[HSE06] RbMgBi (P4/nmm, tetragonal): average volume per atom = 36.1 Å3/atom
[LDA] Mn (R-3m), -1% biaxial strain in the (0001) plane: average volume per atom = 9.9 Å3/atom; vs experiment: unstrained Mn (I-43m): volume = 12.20 Å³/atom (diffraction)